MoSe2, nanosheet by r2SCAN => ionization potential 5.57 eV
Al3P2As in P3m1, (11-20) facet, 7.8 Å slab by LDA => ionization potential 5.78 eV
α-GeTe in R3m, (11-20) surface, 12.7 Å film by PBE => ionization potential 4.76 eV
rock-salt PbSe in Fm-3m, (001) facet, 15.5 Å slab by r2SCAN => ionization potential 4.69 eV
carobbiite (KF), (001) facet, 21.2 Å slab by LDA => ionization potential 6.41 eV; vs expt.: KF (Fm-3m): ionisation energy = 10.44 eV (photoelectric threshold)
ordered PbS0.6Se0.4 in Immm, (010) facet, 12.2 Å slab by PBEsol => ionization potential 4.52 eV
3R-WS2, nanosheet, 2L by r2SCAN+D3(BJ) (remark: doubtful) => ionization potential 5.45 eV; vs expt.: WS2 (R3m): ionisation energy = 5.74 eV (film, 1 layer)
Si2GeP3, nanosheet by PBEsol => ionization potential 5.81 eV
LaRbF4 in R-3m, (11-20) facet, 4.2 Å slab by LDA => ionization potential 7.52 eV
FeCl3, nanosheet by PBE => ionization potential 7.28 eV
wurtzite BP in P6_3mc, (11-20) facet, 8.0 Å slab by LAK => ionization potential 5.99 eV
ordered Sr0.5Ca0.5TiO3, (100) slab, around 8 angstroms thick, outermost oxygen swapped out for sulfur by r2SCAN+D3(BJ)-ATM => ionization potential 7.33 eV